With r2SCAN meta-GGA, we obtain for Ca3AgAu2PSb2 [Amm2] an average volume per atom of 23.1 Å³/atom.

When PbI2 (P63mc) is measured, the volume is 41.84 Å³/atom (diffraction). Calculations on 4H-plumbous iodide with r2SCAN+D3(BJ) yield an average volume per atom of 43.0 Å³/atom.

Calculations on CaSn2Ge2O9 [C2] with MACE-MPA-0 (machine-learned potential) yield an average volume per atom of 14.0 Å³/atom.

Calculations on ScPtGaAl [Cmc21] with MACE-MPA-0 (machine-learned potential) yield an average volume per atom of 17.2 Å³/atom.

With PET-OMat-S (machine-learned potential), we obtain for MgY2Te4 [C2/m] an average volume per atom of 32.8 Å³/atom.

Calculations on Ca2Cu3AlSn4 [P-4m2] with DFT (PBEsol) yield an average volume per atom of 21.2 Å³/atom.

With HSE06 hybrid DFT, we obtain for Ni3AgAl4 [Im-3m] an average volume per atom of 12.9 Å³/atom.

Measurements on CdO (Fm-3m) find a volume of 12.94 Å³/atom (diffraction). Calculations on monteponite (cadmium monoxide) with PET-OMat-S (machine-learned potential) yield an average volume per atom of 13.7 Å³/atom.

With PET-OMat-S (machine-learned potential), we obtain for VAl12 [Im-3] an average volume per atom of 16.7 Å³/atom.

With BEEF-vdW, we obtain for K5LiSbAs [R3m] an average volume per atom of 37.1 Å³/atom.

Calculations on Hf2Zr6ON [Fm-3m] with vdW-DF3-opt1 yield an average volume per atom of 18.3 Å³/atom.

Calculations on Zr5NbBC4 [C2/m] with r2SCAN meta-GGA yield an average volume per atom of 14.1 Å³/atom.

With r2SCAN+D3(BJ), we obtain for La3ScI4Br4 [Cm] an average volume per atom of 36.2 Å³/atom.

With r2SCAN meta-GGA, we obtain for Li3TaNb2Co3Al3 [Cc] an average volume per atom of 13.4 Å³/atom.

With r2SCAN meta-GGA, we obtain for Na2MoF6 [P-31m] an average volume per atom of 13.3 Å³/atom.

Experimentally, H4Al2Si2O9 (P1) has a volume of 9.67 Å³/atom (2 K, diffraction). Calculations on kaolinite (H4Al2Si2O9) with rev-vdW-DF2 yield an average volume per atom of 9.7 Å³/atom.

With DFT (PBEsol), we obtain for Ca2N2I [C2/c] an average volume per atom of 19.3 Å³/atom.

Calculations on Cd2HgSSe2 [I-4m2] with Stillinger-Weber (force field) yield an average volume per atom of 26.9 Å³/atom.

In the lab, PtSn2 (Fm-3m) shows a volume of 22.25 Å³/atom (diffraction). With r2SCAN+SOC, we obtain for fluorite-type PtSn2 [Fm-3m] an average volume per atom of 22.6 Å³/atom.

With r2SCAN+D3(BJ), we obtain for Sb6SSe3Te5 [Cm] an average volume per atom of 30.1 Å³/atom.

With SevenNet-0 (machine-learned potential), we obtain for LaYMg2Cd4 [P4/mmm] an average volume per atom of 24.9 Å³/atom.

With rVV10, we obtain for Nb3Te2Se4 [P1] an average volume per atom of 24.8 Å³/atom.

Calculations on CuAg3Zn2Sn2S8 [P1] with PET-OMat-S (machine-learned potential) yield an average volume per atom of 22.8 Å³/atom.

Calculations on Hf3S5Te [P31m] with PET-OMat-S+D3(BJ) (machine-learned potential) yield an average volume per atom of 23.2 Å³/atom.